Calculated properties

Compound, Space group, Theory, Remark, Result, experiment
cubic perovskite KCoF3, -, PBE, the highest polar mode's, zone-center TO phonon frequency 378 1/cm, -
chalcopyrite AgFeSe2, -, PBEsol, -, ΔHf -0.10 eV atom⁻¹, -
cassiterite (SnO2), -, PBE+D3, -, static relative permittivity 12.7, "static permittivity = 14 (cassiterite, natural mineral grains)"
Ca2CuO3, Immm, "PBEsol, Reuss's bound at 300 K, on the crystal relaxed again in that", -, incompressibility 110 GPa, -
Ta3N5, Cmcm, optB88-vdW, -, calculated minimum direct energy gap 1.48 eV, -
ThCr2Si2-type LaPd2As2, -, r²SCANh, -, lattice parameter along the a axis 4.341 Å; c-axis lattice parameter 10.324 Å, -
Ba4Ag3Ge20, #223, r2SCAN, -, mean atomic volume 23.9 Å³/atom, volume = 23.59 Å³/atom (diffraction)
zinc-blende BP, #216, RPBE, -, lattice parameter along the a axis 4.575 Å, "a = 4.54 Å (zincblende, 298 K)"